DFT results

* Cs2AgTlCl4F2 [I4/mmm, no. 139]: PBEsol highest Γ-point phonon frequency of the simulation cell 355.4 cm^-1
* Sr2Ir2GaGe [P4mm]: SevenNet-l3i5 (machine-learned potential) (remark: doubtful: it relaxed to a cell whose proportions differ from the given one's by over 8%; without LO-TO splitting) ω_max(Γ) 226 cm^-1
* NbMo2In9 [Fmmm]: HSE06 theoretical VBM–CBM gap 0.00 eV
* AlB3N4 [Pm, no. 6], -1% uniaxial strain parallel to [001]: rev-vdW-DF2 atomic volume 7.6 Å^3/atom
* K2SCl4I2 [I4/m, no. 87]: PBEsol atomic volume 29.7 Å^3/atom
* Pt3Ru3GeSi2 [P-62m, no. 189]: PET-OMAD-S (machine-learned potential) G_Hill 33.82 GPa, polycrystalline Young's modulus (Hill) 96.92 GPa, C11 294.6 GPa, C12 274.4 GPa, C13 179.1 GPa, C33 322.1 GPa
* B19 TiAu [Pmma]: TPSS DOS within ~0.2 eV of E_F 0.835 states/eV per atom, average band velocity magnitude at E_F 3.162 10⁵ m/s, spin polarisation near the Fermi level 23.35 %, max. atomic spin moment m_s 0.754 μ_B; vs measured: ordered moment = 0.15 μB (orthorhombic Pmma, for Ti, neutron diffraction)
* LiBaSrO6I [R3]: LDA theoretical VBM–CBM gap 2.31 eV
* TiSn3C4 [P3m1]: PBEsol lowest q = 0 optical phonon frequency ν_opt (minus sign if imaginary) 70.75 cm^-1, average high-frequency dielectric constant 11.01, polarization-averaged long-wavelength refractive index 3.318
* ordered Sn0.375Ge0.625 [Cm, no. 8], (001) in-plane biaxial strain of +3%: GFN1-xTB (tight binding) atomic volume 27.8 Å^3/atom
* SnGeHgO2Cl2 [Cm, no. 8]: PBEsol lowest q = 0 optical phonon frequency ν_opt (minus sign if imaginary) -87.74 cm^-1, average high-frequency dielectric constant 5.650, polarization-averaged long-wavelength refractive index 2.377
* VRu2Cd [Fm-3m, no. 225], under 10 GPa pressure: HSE06 (remark: without LO-TO splitting) ω_max(Γ) 249 cm^-1